First-principles data

- eta-AuSn4 (Ccce), (100) surface, 13.1 Å film: DFT-PBEsol E<sub>vac</sub> − E<sub>F</sub> 4.29 eV
- 1T'-tungsten ditelluride (P2<sub>1</sub>/m, No. 11), isolated sheet, 2L: optPBE-vdW E<sub>vac</sub> − E<sub>F</sub> 4.68 eV; vs observed: WTe2 (Pmn21): work function 4.9 eV ((001) face, laser ARPES)
- Au2In2Bi (Cmc21), (100) surface, 6.4 Å film: DFT (r2SCAN) E<sub>vac</sub> − E<sub>F</sub> 4.24 eV
- orthorhombic niobium platinum germanide (NbPtGe) (Pnma, No. 62), (001) surface, 11.2 Å thick film: hybrid DFT (HSE06) E<sub>vac</sub> − E<sub>F</sub> 4.51 eV